With PBE+D3(BJ), we obtain for an isolated sheet of alpha-bismuth(III) telluride (2 ML) a cleavage energy of 0.46 J/m2.
With DFT-PBE, we obtain for the (001) surface of HfGe2 in Cmcm (7.4 Å film) an electronic DOS in a window of about ±0.2 eV centered on the Fermi energy of 0.345 states/eV per atom.
Calculations on a neutral Zn vacancy (V_Zn) in double perovskite barium zinc tungstate (40-atom host supercell, chemical potentials taken from the elemental phases) with DFT-PBE (remark: doubtful: it includes the strain energy of another functional's geometry) yield an energy of formation of 5.76 eV.
With DFT-PBEsol, we obtain for Co2InSb in C2/m a shortest interatomic contact of 2.483 angstrom.
With DFT (r2SCAN), we obtain for the (100) surface plane of GeSc2SeTe3 in Imm2 (slab thickness = 8.6 Å) an electron affinity (EA) of 4.10 eV.
Calculations on the (010) surface plane of GeO4Si in Cmmm (slab thickness = 9.3 Å) with rev-vdW-DF2 (remark: doubtful: it includes the strain energy of another functional's geometry) yield a surface formation energy of 1.39 J/m2.
Calculations on the (10-10) surface of AgLiCl2 in R-3m (5.4 Å film) with DFT-PBE yield an electron affinity (EA) of 3.49 eV.
With optB86b-vdW, we obtain for the (001) surface of CdO in Fm-3m (7.2 Å film) an electronic DOS in a window of about ±0.2 eV centered on the Fermi energy of 0.075 states/eV per atom.
Calculations on D022 VAl3 in I4/mmm with DFT (r2SCAN) (remark: doubtful) yield an electronic DOS in a window of about ±0.2 eV centered on the Fermi energy of 0.157 states/eV per atom.
Calculations on AlIr in P3m1 (at a (0001) biaxial strain of -3%) with DFT-PBE yield a lattice parameter a of 2.777 angstrom and a lattice constant c of 16.81 angstrom.
With r2SCAN+D3(BJ), we obtain for an isolated sheet of 3R-molybdenum(IV) sulfide (3 ML) a cleavage energy of 0.46 J/m2.
With DFT-PBEsol, we obtain for a neutral Si-on-Zr antisite defect (Si_Zr) (site 2 of 2) in GeO8SiZr2 in I-4 (24-atom host supercell) a calculated max. energy gap near E_F of 2.704 eV and a calculated HOMO-LUMO gap of 2.704 eV.
Calculations on the (110) surface of Ti2CuAl in Pmmm (6.9 Å film) with DFT (r2SCAN) yield an electronic DOS in a window of about ±0.2 eV centered on the Fermi energy of 1.034 states/eV per atom.
Calculations on the (110) surface of β-SbO2 in C2/c (7.9 Å film) with rSCAN (remark: doubtful: it includes the strain energy of another functional's geometry) yield a surface formation energy of 1.30 J/m2.
With PBE0@PBE, we obtain for the (11-20) surface plane of CdSSeZn in P3m1 (slab thickness = 8.1 Å) a calculated min. direct gap of 3.693 eV. Experiment gives Cd0.5Zn0.5S0.5Se0.5 (wurtzite, P63mc) a band gap of 2.43 eV (film, 300 K, optical transmission).
With DFT-PBEsol, we obtain for the (110) surface plane of rock-salt cesium fluoride (slab thickness = 6.3 Å) a surface formation energy of 0.30 J/m2.
With DFT (r2SCAN), we obtain for Sb substituting for Si (site 1 of 4) in Sn2Si4C5Ge in Cm (1 in 12) a lattice parameter a of 12.68 angstrom, a lattice parameter b of 3.411 angstrom, a lattice constant c of 8.104 angstrom, an average distance from the dopant site to its 3 nearest neighbors of 2.182 angstrom and a change in cell volume per atom of 2.817 %.
With DFT-PBE, we obtain for the (11-20) surface plane of CNNbTi in R3m (slab thickness = 7.7 Å) a surface formation energy of 2.86 J/m2.
With DFT-PBE, we obtain for the (10-10) surface plane of CoNi2Si6 in P-3m1 (slab thickness = 13.2 Å) an average nearest-neighbor distance of 2.302 angstrom, a film thickness t from the outermost nuclear positions of 12.03 angstrom and a shortest interatomic contact of 2.237 angstrom.
With MACE-MPA-0 (machine-learned potential), we obtain for As8Ga5In3 in Cm a mean atomic volume of 25.9 A^3/atom.
Calculations on RuNiGe2 in P21 with SevenNet-l3i5 (machine-learned potential) yield a bulk modulus B_0 of 140 GPa.
Calculations on Ba3Pb4Sr in Cm with DFT (r2SCAN) (remark: doubtful: it includes the strain energy of another functional's geometry) yield a heat of formation of -0.75 eV/atom.
Calculations on a neutral Pd vacancy (V_Pd) (next to 6 Pd and 6 Pt) in Pd2Pt in P-3m1 (24-atom host supercell) with DFT (r2SCAN) (remark: doubtful) yield an electronic DOS in a window of about ±0.4 eV centered on the Fermi energy of 1.438 states/eV per atom.
Calculations on the (010) surface plane of Al2As2GaP in Imm2 (slab thickness = 12.0 Å) with LAK yield a valence band maximum below the vacuum level of 5.64 eV.
With MACE-MPA-0+D3(BJ) (machine-learned potential), we obtain for HfTi3O8 in P1 a mean atomic volume of 12.2 A^3/atom.
Calculations on the (010) surface plane of fergusonite yttrium niobate in C2/c (slab thickness = 5.5 Å) with HSE06@PBE yield a valence band maximum below the vacuum level of 8.33 eV.
Calculations on the (100) surface plane of NNbTa in P4/nmm (slab thickness = 4.7 Å) with DFT-PBEsol yield an electronic DOS in a window of about ±0.2 eV centered on the Fermi energy of 0.808 states/eV per atom.
Calculations on the (010) surface plane of M-yttrium tantalate (slab thickness = 5.5 Å) with DFT-PBE yield an electron affinity (EA) of 3.01 eV.
With PET-OMAD-S (machine-learned potential), we obtain for the (001) surface plane of PdSSe in P2_1/c (slab thickness = 11.4 Å) a surface formation energy of 0.73 J/m2.
Calculations on O3PbRu in I4/mcm with RPBE yield a calculated energy gap of 0.00 eV.
With DFT-PBE, we obtain for the (110) surface plane of As4Ta5 in I4/m (slab thickness = 13.8 Å) an electronic DOS in a window of about ±0.2 eV centered on the Fermi energy of 0.429 states/eV per atom.
With DFT (r2SCAN), we obtain for the (110) surface plane of zinc(II) selenide (slab thickness = 12.0 Å) an electron affinity (EA) of 3.64 eV. As measured, it has an electron affinity of 4.12 eV ((110) face, photoemission ionisation energy minus band gap).